Computed values

antifluorite Mg2Sn; PET-OMat-S (machine-learned potential); K0 38 GPa [experiment: bulk modulus 41 GPa]
MnPdPtNi9 (space group P4mm, #99); MACE-MPA-0 (machine-learned potential); K0 195 GPa
Zn6SnO8 (space group Fm-3m, #225); LDA; K0 169 GPa
Ag (space group Fm-3m, #225); SCC-DFTB (tight binding); K0 105 GPa [experiment: bulk modulus 100 GPa (fcc, commercial purity)]
TaTiMoP3 (space group P3m1, #156); PET-OMat-S (machine-learned potential); K0 173 GPa
AlScO3 (space group Pm-3m, #221); PBEsol; K0 214 GPa [experiment: AlScO3 (GdFeO3-type perovskite, Pnma): bulk modulus 218 GPa (isothermal, from high-pressure compression)]
LaYPt4Ge4 (space group P4mm, #99); PET-MAD-S 1.6 (machine-learned potential); K0 121 GPa
CoAs (space group P6_3mc, #186); PBEsol; K0 127 GPa [experiment: CoAs (MnP-type orthorhombic, Pnma): bulk modulus 123 GPa (high-pressure diffraction)]
V3InO6 (space group R3, #146); MACE-MPA-0 (machine-learned potential) (remark: doubtful); K0 46 GPa
TiSi (space group Cmmm, #65); PBEsol; K0 144 GPa
SnSi5C4Ge2 (space group P3m1); PET-OMAD-S (machine-learned potential); K0 129 GPa
PtPdAu2 (space group P2/m, #10); SevenNet-0 (machine-learned potential); K0 165 GPa
ThCu2 (space group P6/mmm); MACE-MPA-0 (machine-learned potential); K0 101 GPa
L12 LiAu3, lattice fixed to that of NiAu3; SevenNet-l3i5 (machine-learned potential); K0 120 GPa
ZrTi6N7 (space group R-3m, #166); PET-OMAD-S (machine-learned potential); K0 268 GPa
TaC (space group P-6m2, #187), lattice fixed to that of MoC; PBE; K0 428 GPa [experiment: unstrained TaC (Fm-3m): bulk modulus 330 GPa (298 K, isothermal)]